1. WSi₂N₄ in P6₃/mmc: HSE calculated E_gap 2.59 eV
2. ordered K₀.₅Na₀.₅H in Fd3̄m: HSE calculated E_gap 4.34 eV
3. MgRa₂F₆ in P3̄m1: HSE calculated E_gap 8.97 eV
4. KInSnTe4 in I222: HSE calculated E_gap 1.14 eV
5. CdAg₄Sr in P6̄m2: r²SCAN calculated E_gap 0.00 eV
6. InSiHS in Pmn21: DD-RSH-CAM with spin-orbit coupling calculated E_gap 1.93 eV
7. KNbO3 in R-3: HSE calculated E_gap 5.40 eV
8. Ga2Al2SbAs3 in Fmm2: HSE calculated E_gap 1.36 eV
9. CaHCl in P6̄m2: GW (G0W0@r2SCAN) calculated E_gap 6.21 eV
10. CsBi5S8 in C2/m: HSE calculated E_gap 1.59 eV
11. In₂Ca₃P₄ in Pnnm: G0W0 with spin-orbit coupling calculated E_gap 1.68 eV
12. Nb₂PbCF₂ in P3̄m1: r2SCAN+rVV10 calculated E_gap 0.00 eV
13. PdK₃H₃ in P4/mbm: r2SCAN+rVV10 calculated E_gap 2.09 eV
14. SnAlAcSrO₆ in R3: HSE calculated E_gap 5.17 eV
15. Ruddlesden-Popper TiSr₂O₄ in I4/mmm: HSE calculated E_gap 3.52 eV; vs measured: band gap 3.52 eV (powder, 295 K, diffuse reflectance)
16. SrYB4 in P6/mmm: r²SCAN calculated E_gap 0.00 eV